Calculated properties

Task: estimate the r2SCAN result for WSTe in R3m.
Answer: calculated smallest direct gap 1.599 eV

Q: What does PBE0@PBE give for GeSiN$_{2}$O in Cc?
A: The calculated smallest direct gap is 6.178 eV.

Q: What does PBE0@PBE give for a (100) slab of hafnium zirconate (HfZrO$_{4}$) in Pmmn (d$_{slab}$ = 3.6 Å)?
A: The calculated smallest direct gap is 6.306 eV.

Task: estimate the HSE06@PBE result for a 2D form of BiSbSeTe$_{2}$ in C2/m (layer count 2).
Answer: calculated smallest direct gap 0.753 eV

Task: estimate the HSEsol result for iridarsenite (IrAs2) in P21/c.
Answer: calculated smallest direct gap 1.600 eV

Q: What does PBEsol give for a (110) slab of silicon(IV) oxide (SiO$_{2}$) in I$\bar{4}$ (d$_{slab}$ = 6.3 Å)?
A: The calculated smallest direct gap is 3.432 eV.
In experiments on bulk SiO2 (P42/mnm), the optical gap is 8.75 eV (single crystal, 290 K, optical absorption threshold).

Q: What does LDA give for chalcopyrite zinc germanium diphosphide?
A: The calculated smallest direct gap is 1.026 eV.
When it is measured, the smallest direct gap is 2.37 eV (chalcopyrite, 298 K).

Task: estimate the PBE0@PBE result for a 2D form of Ga$_{6}$SeS$_{5}$ in Cm (layer count 2).
Answer: calculated smallest direct gap 3.399 eV